DFT results

cubic BaO3Zr in Pm-3m, shear strain of +2.25% between the [001] and [110] directions | LAK (remark: doubtful) | hole conductivity effective mass (directional harmonic mean) 1.319 m₀
AlBN2 in R3m, -2% equibiaxial strain in (0001) | SevenNet-l3i5 (machine-learned potential) | mean atomic volume 8 Å^3/atom
Ge4NiPd2Pt in Pm, (001) biaxial strain, ε∥ = -4.5%, ε⊥ = 0 | DFT-PBEsol | density of states within about 0.2 eV of the Fermi energy 0.295 states/eV per atom | elastic strain energy 76.92 meV atom⁻¹ | mean biaxial stress (tension positive) -20.17 GPa
Cd6S2Se3Te in P31m, +2.4% strain applied along the [0001] axis | MACE-MPA-0 (machine-learned potential) | elastic strain energy 3.015 meV atom⁻¹ | uniaxial stress σ (positive in tension) 1.373 GPa
Bi6SSe4Te4, sheet | DFT (LDA) (remark: doubtful) | electron affinity 5.2 eV
Si6TiWZr in P2, +0.75% equibiaxial strain in (001) | DFT-r2SCAN | calculated VBM–CBM gap 0.0 eV
C15 CaPd2 in Fd-3m | DFT-PBE | mean atomic volume 19 Å^3/atom
Li2Nb3S6Te in Amm2 | PET-OMAD-S (machine-learned potential) | wavenumber of the lowest-lying optical phonon at the Brillouin zone centre (negative if imaginary) 45.26 cm-1
In3La in Pm-3m | DFT-PBEsol | vL (polycrystal) 3.676 km/s | speed of sound (shear waves, polycrystal) 2.081 km/s | θD^el 233.0 K [measured: Debye temperature = 170 K (AuCu3 type, calorimetric, fit to heat capacity over 7-300 K)]
SnO in Pmn21 | GW (G₀W₀@PBE) | calculated VBM–CBM gap 2.1 eV [measured: SnO (P4/nmm): band gap = 0.7 eV]
AlPSe3 in R-3, cell parameters taken from FePSe3 | rev-vdW-DF2 (remark: doubtful: it relaxed to a cell whose proportions differ from the given one's by over 8%) | calculated VBM–CBM gap 0.0 eV
NiVNb2O8 in Cm | PBE+U | largest atomic spin magnetic moment 1.780 μB